1. wurtzite CdO [P63mc], temperature: 300, mass of: O, mass: 45.0: Boltzmann equation in the hybrid HSE06, with O's mass set to 45 orientationally averaged κ$_{ph}$ at T = 300 K from the BTE with HSE06 force constants and an artificial mass for one element 14.98 W/mK, maximum directional κ$_{lat}$ at T = 300 K from the phonon BTE with HSE06 force constants and an artificial mass for one element 16.52 W/mK, smallest principal value of the HSE06 BTE lattice thermal conductivity tensor at 300 K with the mass of one element artificially altered 14.21 W/mK, lattice thermal conductivity anisotropy ratio κ$_{max}$/κ$_{min}$ at 300 K (BTE, HSE06, one element's mass changed) 1.16, average isotopically pure lattice thermal conductivity at 300 K (BTE, HSE06, atomic mass of one element changed) 15.25 W/mK, mean relative phonon linewidth at 300 K (BTE, HSE06, one element's mass changed) 1.63 %
2. ordered CuAlSe$_{0.5}$S$_{1.5}$ [C2]: Boltzmann equation in r2SCAN relative coherence contribution to the lattice thermal conductivity at 300 K (BTE, r2SCAN) 1.83 %, κ$_L$,max/κ$_L$,min at 300 K (r2SCAN, BTE) 1.23, κ$_{lat}$ along the lowest-conductivity axis (T = 300 K, BTE, r²SCAN) 5.47 W/mK, mean relative spectral width of the phonon modes at 300 K from Boltzmann transport theory at the r²SCAN level 2.43 %, isotropic average of the lattice thermal conductivity tensor at 300 K (Boltzmann transport, r2SCAN meta-GGA) 6.16 W/mK
3. ordered Mg$_{0.75}$Zn$_{0.25}$S [P$\bar{4}$3m]: Boltzmann equation in r2SCAN relative coherence contribution to the lattice thermal conductivity at 300 K (BTE, r2SCAN) 1.52 %, κ$_L$,max/κ$_L$,min at 300 K (r2SCAN, BTE) 1.00, κ$_{lat}$ along the lowest-conductivity axis (T = 300 K, BTE, r²SCAN) 17.73 W/mK, mean relative spectral width of the phonon modes at 300 K from Boltzmann transport theory at the r²SCAN level 0.78 %, κ$_l$,avg at T = 300 K (r²SCAN) 17.73 W/mK
4. Mg$_3$Nb$_2$O$_8$ [C2/m]: Boltzmann equation in r2SCAN relative coherence contribution to the lattice thermal conductivity at 300 K (BTE, r2SCAN) 4.16 %, κ$_L$,max/κ$_L$,min at 300 K (r2SCAN, BTE) 1.21, smallest principal value of the lattice thermal conductivity tensor at 300 K calculated with the r²SCAN functional 9.60 W/mK, mean relative spectral width of the phonon modes at 300 K from Boltzmann transport theory at the r²SCAN level 1.53 %, isotropic average of the lattice thermal conductivity tensor at 300 K (Boltzmann transport, r2SCAN meta-GGA) 10.67 W/mK
5. Cu2ZnB2O6 [P21/c]: r2SCAN+U total magnetic moment per atom 0.00 μ_B/atom
6. Sr3Ga2P4 [C2/c]: phonons at Γ and the response to a field (r2SCAN+rVV10) zero-frequency dielectric constant ε(0) given to AMSET 16.0, effective polar phonon energy 31 meV
7. CuGaTeO$_6$ [P4$_2$nm]: r2SCAN+U ρ$_{calc}$ 6.38 g/cc, signed distance to the hull of all other phases (positive above) 53 meV atom⁻¹
8. Sr2CuTeO6 [I4/m]: r2SCAN+U with independent particles and r2SCAN+U's gap, where absorption reaches 1 per μm (remark: by direct transitions alone, 0.20 eV above the indirect gap) absorption onset (α = 1 μm⁻¹) 2.26 eV
9. Zr$_3$Pd$_4$Ge$_4$ [Immm]: DFT (PBEsol) formation energy -0.84 eV/atom
10. MgO [F$\bar{4}$3m]: HSE06 hybrid DFT calculated minimum direct band gap 5.27 eV; vs lab value: MgO (Fm-3m): band gap = 7.8 eV
11. β-Ge3N4 [P63/m]: r2SCAN+rVV10 formation energy -0.23 eV/atom; vs lab value: Ge3N4 (phase not stated): formation enthalpy = -15.1 kcal/mol (298 K)
12. NdMoO$_4$ [P2$_1$/c]: HSE06 hybrid DFT (remark: 4f levels left out) calculated minimum direct band gap 1.52 eV, calculated band-gap energy (incl. SOC) 1.48 eV
13. TiS [P$\bar{6}$m2]: r2SCAN+rVV10 width of the energy window where the principal components of Re ε differ in sign 0.00 eV, chroma C* 1, L* 75, a* value 0.00, yellowness (b*) -1, total solar absorptance of a smooth, flat surface 50 %
14. MgBeTe$_2$ [I$\bar{4}$2d]: strained cells' levels (r2SCAN, without spin-orbit coupling) deformation potential constant E$_1$ for electrons 2.2 eV
15. behierite (TaBO$_4$): r2SCAN meta-GGA maximum directional lattice thermal conductivity at 300 K from the Boltzmann transport equation with r2SCAN 51.90 W/mK
16. ordered CaTe$_{0.75}$Se$_{0.25}$ [P$\bar{4}$m2]: DD-RSH-CAM with spin-orbit coupling calculated band gap E$_g$ 3.67 eV
17. Cr$_2$Se$_3$ [P$\bar{3}$1c]: r2SCAN meta-GGA total magnetic moment per atom 1.20 μ_B/atom
18. GdRh$_2$ [Fd$\bar{3}$m]: r2SCAN meta-GGA ρ$_{calc}$ 11.33 g/cc, signed distance to the hull of all other phases (positive above) -101 meV atom⁻¹, cohesive energy E$_c$ 5.70 eV/atom, N(E$_F$) 0.48 per eV per atom
19. Zr$_2$SiN [P6$_3$/mmc]: linear response in PBEsol λ$_e$-ph 0.59
20. Zr$_2$PbC [P6$_3$/mmc]: r2SCAN meta-GGA ρ$_{calc}$ 8.92 g/cc, signed distance to the hull of all other phases (positive above) -37 meV atom⁻¹, cohesive energy E$_c$ 6.24 eV/atom, N(E$_F$) 0.41 per eV per atom; vs lab value: density = 9.2 g/cm³ (M2AX (211 MAX phase), theoretical density from lattice parameters)
21. ordered Ga$_{0.5}$Al$_{0.5}$Sb [P$\bar{4}$m2]: Meep, on r2SCAN+rVV10 with the gap of HSE06 extinction ratio of the wire grid at 365 nm 32.1 dB, wire-grid transmission for the passed polarisation at 365 nm 59 %
22. (20$\bar{2}$1) DyZn$_5$ surface [P6/mmm]: r2SCAN meta-GGA vacuum work function 4.04 eV
23. CdBeS$_2$ [I$\bar{4}$2d]: HSE06 hybrid DFT calculated band gap E$_g$ 3.53 eV
24. MgAl$_2$SiN$_4$ [I$\bar{4}$2m], temperature: 300, mass of: Mg, mass: 137.0: Boltzmann equation in r2SCAN, with Mg's mass set to 137 off-diagonal share of the phonon thermal conductivity at 300 K from r2SCAN Boltzmann transport with one atomic species assigned a different mass 0.22 %, four-phonon contribution to the total scattering rate of heat-carrying phonons at 300 K with one element's mass modified (BTE, r2SCAN) 2.2 %, phonon MFP at 50% κ$_L$ accumulation at 300 K from the r2SCAN BTE with the atomic mass of one element modified 487.2 nm, BTE-calculated LTC along the a axis at 300 K using r2SCAN with one element assigned a different mass 63.67 W/mK, κ$_l$,b (300 K, BTE, r2SCAN, mass substitution on one element) 63.67 W/mK, c-axis lattice thermal conductivity at 300 K from the Boltzmann transport equation in r2SCAN with the atomic mass of one element altered 56.98 W/mK